1. Sb2Te3 [P-3m1, no. 164], no spin: r2SCAN+rVV10 E_form -0.13 eV atom⁻¹; vs experiment: Sb2Te3 (rhombohedral, R-3m): formation enthalpy -56.5 kJ/mol, or -0.117 eV/atom (298 K)
2. Mg36CoIr17 [P4/mmm, no. 123]: DFT (r2SCAN) E_form -0.32 eV atom⁻¹
3. Zr4Sb3 [I-43d]: DFT (r2SCAN) E_form -0.79 eV atom⁻¹
4. Y2Ti3O9 [Pna21, no. 33], no spin: DFT (r2SCAN) E_form -3.53 eV atom⁻¹
5. Sc3Cu2Ga [P-3m1, no. 164]: DFT (r2SCAN) E_form -0.41 eV atom⁻¹
6. ordered Mg0.75Zn0.25S [P-43m, no. 215]: hybrid DFT (HSE06) E_form -1.41 eV atom⁻¹
7. CrB-type SrSi: r2SCAN+rVV10 E_form -0.57 eV atom⁻¹; vs experiment: formation enthalpy -103.4 kJ/mol (powder, 298 K, Knudsen effusion mass spectrometry and weight loss)
8. Y4GaTe3 [Cmmm, no. 65]: DFT (r2SCAN) E_form -1.40 eV atom⁻¹
9. Pd4Cu3Si [I4/mmm, no. 139]: DFT (r2SCAN) E_form -0.32 eV atom⁻¹
10. Zr2AuSb4 [P-4m2, no. 115], no spin: r2SCAN+rVV10 E_form -0.46 eV atom⁻¹
11. HfSeI [P42/mmc]: DFT (r2SCAN) E_form -1.24 eV atom⁻¹
12. Mg2Te3O8 [C2/c]: HSE06+D3 E_form -1.66 eV atom⁻¹